tin monosulfide (No. 225), on the lattice of SnSe / SevenNet-0 (machine-learned potential) / longitudinal speed of sound in a polycrystal: 3.521 km/s / transverse speed of sound in a polycrystal: 2.001 km/s / elastic Debye temperature: 218.6 K; vs experiment: unstrained SnS (Pnma): longitudinal speed of sound = 3715 m/s (ultrasonic pulse echo), transverse speed of sound = 1701 m/s (ultrasonic pulse echo); unstrained SnS (orthorhombic, Pnma): Debye temperature = 270 K (80 K)
L10 iron platinum / DFT-PBEsol / longitudinal speed of sound in a polycrystal: 4.952 km/s / transverse speed of sound in a polycrystal: 2.664 km/s / elastic Debye temperature: 372.7 K; vs experiment: FePt (L1_0, P4/mmm): Debye temperature = 340 K (correlated Debye model)
InAl2AsSb2 (No. 8) / DFT-PBEsol / longitudinal speed of sound in a polycrystal: 4.415 km/s / transverse speed of sound in a polycrystal: 2.446 km/s / elastic Debye temperature: 265.6 K
rocksalt germanium selenide / SevenNet-0 (machine-learned potential) / longitudinal speed of sound in a polycrystal: 4.605 km/s / transverse speed of sound in a polycrystal: 2.688 km/s / elastic Debye temperature: 311.4 K
antifluorite magnesium stannide, on the lattice of Mg2Pb / DFT-PBEsol / longitudinal speed of sound in a polycrystal: 4.527 km/s / transverse speed of sound in a polycrystal: 2.725 km/s / elastic Debye temperature: 300.7 K; vs experiment: unstrained Mg2Sn (Fm-3m): Debye temperature = 240 K (300 K)
PbGeSi4N8 (No. 216) / PET-MAD-S 1.6+D3(BJ) (machine-learned potential) / longitudinal speed of sound in a polycrystal: 8.523 km/s / transverse speed of sound in a polycrystal: 4.972 km/s / elastic Debye temperature: 777.2 K
B2 ScRu / CHGNet 0.3.0 (machine-learned potential) / longitudinal speed of sound in a polycrystal: 5.279 km/s / transverse speed of sound in a polycrystal: 1.739 km/s / elastic Debye temperature: 231.2 K
Ga3AlN4 (Pm) / DFT-r2SCAN / longitudinal speed of sound in a polycrystal: 8.111 km/s / transverse speed of sound in a polycrystal: 4.659 km/s / elastic Debye temperature: 690.0 K
beta-mercury sulfide / DFT-PBEsol / longitudinal speed of sound in a polycrystal: 3.271 km/s / transverse speed of sound in a polycrystal: 1.435 km/s / elastic Debye temperature: 163.8 K; vs experiment: HgS (cinnabar, P3121): longitudinal speed of sound = 2.4 km/s, transverse speed of sound = 1.27 km/s; HgS (phase not stated): Debye temperature = 152 K (calorimetric, extrapolated to 0 K)
B2 AlCo (Pm-3m) / EAM (force field) / longitudinal speed of sound in a polycrystal: 5.612 km/s / transverse speed of sound in a polycrystal: 2.358 km/s / elastic Debye temperature: 336.9 K; vs experiment: Debye temperature = 630 K (calorimetric, adiabatic low-temperature calorimetry)
cubic SrZrO3 (Pm-3m) / PET-MAD-S 1.6+D3(BJ) (machine-learned potential) / longitudinal speed of sound in a polycrystal: 7.361 km/s / transverse speed of sound in a polycrystal: 4.235 km/s / elastic Debye temperature: 579.5 K
rocksalt niobium nitride, on the lattice of ZrN / SevenNet-l3i5 (machine-learned potential) / longitudinal speed of sound in a polycrystal: 6.216 km/s / transverse speed of sound in a polycrystal: 2.551 km/s / elastic Debye temperature: 372.5 K; vs experiment: unstrained NbN (Fm-3m): Debye temperature = 363 K (calorimetric, heat capacity); unstrained NbN (hexagonal epsilon-NbN, P63/mmc): longitudinal speed of sound = 8.77 km/s (ceramic, 300 K, ultrasonic interferometry), transverse speed of sound = 4.91 km/s (ceramic, 300 K, ultrasonic interferometry)
HfFe2 (Fd-3m) / PET-OMat-S (machine-learned potential) / longitudinal speed of sound in a polycrystal: 4.192 km/s / transverse speed of sound in a polycrystal: 2.397 km/s / elastic Debye temperature: 329.3 K
wurtzite aluminum arsenide (No. 186) / DFT-PBEsol / longitudinal speed of sound in a polycrystal: 5.771 km/s / transverse speed of sound in a polycrystal: 3.204 km/s / elastic Debye temperature: 373.9 K; vs experiment: AlAs (F-43m): longitudinal speed of sound = 5.7 km/s (approximate, derived from GaAs/AlAs superlattice line frequencies with elastic model, along growth axis, Raman folded acoustic phonons); AlAs (sphalerite, F-43m): Debye temperature = 417 K
antiperovskite Ti3TlN / DFT-r2SCAN / longitudinal speed of sound in a polycrystal: 4.760 km/s / transverse speed of sound in a polycrystal: 1.337 km/s / elastic Debye temperature: 185.0 K
MnFePt6 (Fm-3m), on the lattice of MnFeNi6 / PET-OMat-S (machine-learned potential) / longitudinal speed of sound in a polycrystal: 7.229 km/s / transverse speed of sound in a polycrystal: 3.472 km/s / elastic Debye temperature: 520.2 K
TiO (Fm-3m) / MACE-MPA-0 (machine-learned potential) / longitudinal speed of sound in a polycrystal: 7.541 km/s / transverse speed of sound in a polycrystal: 3.593 km/s / elastic Debye temperature: 564.9 K; vs experiment: Debye temperature = 612 K (cubic)
B1 titanium carbide / GFN1-xTB (tight binding) / longitudinal speed of sound in a polycrystal: 9.516 km/s / transverse speed of sound in a polycrystal: 5.254 km/s / elastic Debye temperature: 814.5 K; vs experiment: longitudinal speed of sound = 10.09 km/s (ceramic, 96% dense, pulse-echo ultrasonic), transverse speed of sound = 6.1 km/s (ceramic, 96% dense, pulse-echo ultrasonic), Debye temperature = 940 K (from elastic constants, per gram-atom of alloy)
cubic spinel cadmium indate / SevenNet-0+D3(BJ) (machine-learned potential) / longitudinal speed of sound in a polycrystal: 5.246 km/s / transverse speed of sound in a polycrystal: 2.390 km/s / elastic Debye temperature: 331.0 K
LuGa3 (No. 221) / PET-OMAD-S (machine-learned potential) / longitudinal speed of sound in a polycrystal: 3.599 km/s / transverse speed of sound in a polycrystal: 1.937 km/s / elastic Debye temperature: 246.5 K; vs experiment: Debye temperature = 232 K (cubic AuCu3-type, single crystal, calorimetric, specific heat)
Nb (Im-3m) / GFN1-xTB (tight binding) / longitudinal speed of sound in a polycrystal: 4.254 km/s / transverse speed of sound in a polycrystal: 2.048 km/s / elastic Debye temperature: 256.6 K; vs experiment: longitudinal speed of sound = 5068 m/s (293 K), transverse speed of sound = 2.1 km/s (polycrystal, 293 K), Debye temperature = 275 K (bcc, 298 K)
Li3Cu (No. 221) / SevenNet-0 (machine-learned potential) / longitudinal speed of sound in a polycrystal: 4.136 km/s / transverse speed of sound in a polycrystal: 1.777 km/s / elastic Debye temperature: 241.5 K
In4NPAs2 (P1), P1 order with 58% unlike pairs / PET-OMat-S (machine-learned potential) / longitudinal speed of sound in a polycrystal: 4.227 km/s / transverse speed of sound in a polycrystal: 2.286 km/s / elastic Debye temperature: 260.0 K
Mn3Pt (Pm-3m) / PET-OMat-S (machine-learned potential) (remark: not the ground state) / longitudinal speed of sound in a polycrystal: 5.309 km/s / transverse speed of sound in a polycrystal: 2.745 km/s / elastic Debye temperature: 388.2 K